Simulation summary

| formula | symmetry | case | theory | remark | result | lab value |
|---|---|---|---|---|---|---|
| SnC | P63/mmc | - | HSE06 | - | theoretical band gap 0.6 eV | - |
| Zr3Pt2Si4 | C2/m | +1.5% biaxial strain in the (010) plane, other dimensions held | TASK | - | reflectivity at 589 nm 52.57 %; refractive index at 589 nm 3.449; optical extinction coefficient at a wavelength of 589 nm 3.048; refractive index at 193 nm 1.987; optical extinction coefficient at a wavelength of 193 nm 2.165 | - |
| ZnIr2Ge | Fm-3m | - | WC | doubtful | mean Fermi velocity ⟨vF⟩ 3.488 10⁵ m/s | - |
| MgLu3Rh3Cu2 | Amm2 | +1.6% biaxial strain in the (001) plane, other dimensions held | r2SCAN | - | DOS near EF (about ±0.2 eV) 0.407 states/eV per atom; ΔE vs. the undeformed cell 6.156 meV/atom; ⟨σ∥⟩ (tension positive) 3.769 GPa | - |
| CsCl-type MnPd | - | -2.4% biaxial strain in the (001) plane | PBEsol | not the ground state; doubtful | ΔE vs. the undeformed cell -3.528 meV/atom | - |
| Cs2U2O7 | C2/m | +2.25% biaxial strain in the (001) plane | PET-OMat-S (machine-learned potential) | - | ΔE vs. the undeformed cell 10.66 meV/atom; ⟨σ∥⟩ (tension positive) 3.525 GPa | - |
| Sr2Pt6Si | C2/m | - | PBEsol | - | mass per unit volume 13.94 g cm⁻³; mean distance to the closest neighbouring atom 2.577 angstrom; cell parameter a 9.738 angstrom; cell length b 5.640 angstrom; c lattice constant 6.156 angstrom; lattice angle β of the conventional cell 104.6 ° | - |
| CaMgV4O10 | Amm2 | - | r2SCAN | - | largest local spin magnetic moment μ_spin 0.786 μB | - |
| ordered In0.4Ga0.6P | Cm | -1.2% uniaxial strain along [010] | r2SCAN | - | V/N 22 Å^3/atom | - |
| InF3 | R-3c | -0.75% biaxial strain in the (0001) plane | PBEsol | - | V/N 15 Å^3/atom | unstrained InF3 (R-3c): volume = 15.19 Å³/atom (diffraction) |
| CsSiN | P4/nmm | - | r2SCAN | doubtful: the cells may differ in a second way, such as a distortion that only some of them made, so their differences needn't come from the stated change | electron effective mass m* 4.58 m0 | - |
| SrTlO6Br | P312 | - | r2SCAN | doubtful: two programs disagree under PBEsol | directional harmonic mean hole mass ⟨1/mh*⟩⁻¹ 6.120 m0 | - |
| Sc3InO6 | R3 | - | r2SCAN | - | mass per unit volume 4.763 g cm⁻³; mean distance to the closest neighbouring atom 2.077 angstrom; cell parameter a 5.385 angstrom; c lattice constant 14.39 angstrom; avg. NN distance at the In site (6 neighbors) 2.202 angstrom | - |
| C5H5Cl3Hf | P21/m | at 1.5 GPa | LDA | - | electron effective mass m* 2.17 m0 | - |
| PuRu2 | P63/mmc | - | r2SCAN | doubtful | lowest Γ-point phonon frequency excluding acoustic modes (imaginary reported as negative) 39.14 cm^-1 | - |
| CdZnTe2 | Pna21 | -2.4% uniaxial strain along [001] | PBEsol | - | electron effective mass m* 0.08 m0 | - |
| Sc8ZrN6 | R-3 | at 1.5 GPa | HSE12s | - | theoretical band gap 0.0 eV | - |
| TaSiGe | P3112 | - | PET-OMat-S (machine-learned potential) | - | V/N 16 Å^3/atom | - |
| ordered W0.8Mo0.2N | P-6m2 | - | r2SCAN | - | V/N 10 Å^3/atom | - |
| La3LuSc2O9 | P3m1 | -3% biaxial strain in the (0001) plane | PBEsol | - | ΔE vs. the undeformed cell 20.86 meV/atom; ⟨σ∥⟩ (tension positive) -8.166 GPa | - |
| spinel CdAl2O4 | - | at 4 GPa | B1WC | - | theoretical smallest valence-to-conduction band gap at the same k-point 4.363 eV | - |
| BaAgPS4 | I-4 | - | PBEsol+D3 | doubtful: it relaxed to a cell whose proportions differ from the given one's by over 8% | electron effective mass m* 1.84 m0 | - |
| V2Mn4GeSi | I4mm | - | r2SCAN+rVV10 | doubtful: it includes the strain energy of another functional's geometry | formation enthalpy -0.2 eV atom⁻¹ | - |
| MgI2 | - | sheet | PBEsol | - | directional harmonic mean hole mass ⟨1/mh*⟩⁻¹ 0.568 m0 | - |